Computed values

crystal  symmetry  case  method  calculated band-gap energy [eV]  experiment
hexagonal CuCNSe  P63mc, #186  lattice fixed to that of CuCNS  TPSSh  2.40  -
monoclinic ZrBaO3  P21/m, #11  -  DFT (LDA)  3.64  ZrBaO3 (cubic perovskite, Pm-3m): band gap 5.3 eV
tetragonal CdPb4S3Se2  I4/mmm, #139  under uniaxial strain of +1.2% in the [001] direction  DFT-HSE06  0.85  -
Cu2SnSiP4  C2  -  DFT (LDA)  0.00  -
rhombohedral AlZn3ScO6  R3m, #160  -0.75% (11-20) biaxial strain  DFT-HSE06  3.87  -
orthorhombic ZrSrO3  Cmcm, #63  5 GPa  DFT-HSE06  5.18  -
1T-TiTe2  -  -  r2SCAN+rVV10  0.00  band gap 0 eV (metallic, no gap)
monoclinic Cu2GeS3  Cc, #9  -  r2SCAN0  2.26  band gap 1.59 eV (exciton photoluminescence)
PdAg6  R-3m  -  DFT-PBEsol  0.00  -
trigonal VTiZrN3  P3m1, #156  -  DFT (LDA)  0.00  -
orthorhombic InAu2Fe  Pmmm, #47  -  vdW-DF-C09  0.00  -
wurtzite CdTe  -  -  GW (G0W0@PBE)  1.45  CdTe (P63mc): band gap 1.47 eV (film, UV-Vis absorption)
GaSn  P-6m2  -  DFT-HSE06  0.00  -
rhombohedral Ge6H12N3OP  R3m, #160  -  HSE06+D3  3.86  -
trigonal InCu2AuCo2  P3m1, #156  -  DFT-PBEsol  0.00  -
monoclinic GaNiLa2O6  C2/m, #12  antiferromagnetic order between adjacent (010) planes  DFT-HSE06  1.84  -